DFT results

HSE06 run on zinc-blende ZnS (space group F-43m), +2% biaxial strain in the (001) plane finished: calculated smallest direct gap = 3.318 eV; vs measured: unstrained ZnS (β, F-43m): band gap = 3.6 eV (0 K)
WC run on ordered Cd₀.₅Zn₀.₅Se (space group #115) finished: calculated smallest direct gap = 0.699 eV; vs measured: Cd0.5Zn0.5Se (alloy, F-43m): band gap = 2.1 eV (experimental value quoted from Adachi's 2009 compilation)
GW (G0W0 from PBEsol) run on lithium bromide (space group #225), in the unit cell of LiCl finished: calculated smallest direct gap = 8.220 eV; vs measured: unstrained LiBr (NaCl structure, Fm-3m): band gap = 7.6 eV
optB88-vdW run on tetragonal perovskite lead titanate, +2.4% isotropic strain within the (001) plane finished: calculated smallest direct gap = 1.823 eV